Crystal & Space group & measured & Method & Remark & Result \\
\hline
Eu$_{2}$NiWO$_{6}$ & I4/m & - & r2SCAN & - & crystal density 8.85 g/cm³; signed distance to the hull of all other phases (positive above) 34 meV atom⁻¹; energy of cohesion 6.02 eV/atom \\
TlThF$_{5}$ & P-1 & - & r2SCAN & - & crystal density 7.43 g/cm³; signed distance to the hull of all other phases (positive above) 39 meV atom⁻¹; energy of cohesion 5.50 eV/atom \\
CsNaTe & P4/nmm & - & HSEsol & - & calculated band gap 2.83 eV \\
LiFe$_{2}$F$_{6}$ & C2/m & - & r2SCAN+U & - & crystal density 3.77 g/cm³; signed distance to the hull of all other phases (positive above) 27 meV atom⁻¹ \\
K$_{2}$CuCl$_{2}$F$_{2}$ & Cmce & - & r2SCAN+rVV10 & the magnetic order is undecided & net spin moment 0.14 μ_B/atom \\
CaC2 & I4/mmm & CaC2 (P-1): volume 16.32 Å³/atom (diffraction) & r2SCAN & - & V/N 15.9 Å³ per atom \\
CsCuSe & Cmce & - & r2SCAN+rVV10 & - & crystal density 5.20 g/cm³; signed distance to the hull of all other phases (positive above) 31 meV atom⁻¹; energy of cohesion 3.34 eV/atom \\
LiCo$_{2}$O$_{4}$ & Imma & - & r2SCAN+U & - & V/N 9.2 Å³ per atom \\
SiNH & Iba2 & - & r2SCAN & - & V/N 12.9 Å³ per atom \\
Hg3AsS4Cl & R3m & Hg3AsS4Cl (P63mc): band gap 2.41 eV (optical absorption) & HSE06 & - & calculated band gap 2.53 eV \\
CsNa$_{2}$BSe$_{3}$ & Pmmn & - & HSE06 & - & calculated band gap 2.87 eV \\
RbGeSi2As3 & Cmc21 & - & r2SCAN & - & crystal density 3.87 g/cm³; energy of cohesion 3.51 eV/atom \\
AgSbO3 & C2/m & - & DD-r2SCANH with spin-orbit coupling & - & offset of the lowest direct gap above the band gap computed with DD-r²SCANH 0.00 eV \\
CsPdInF$_{6}$ & F-43m & - & r2SCAN & - & V/N 17.5 Å³ per atom \\
Ca2ZrO4 & Cmc21 & - & r2SCAN & - & net spin moment 0.00 μ_B/atom \\
CsAg$_{2}$F$_{7}$ & Pmc2$_{1}$ & - & r2SCAN & the crystal is unstable & energy required to liberate one F$_{2}$ molecule 0.52 eV per molecule \\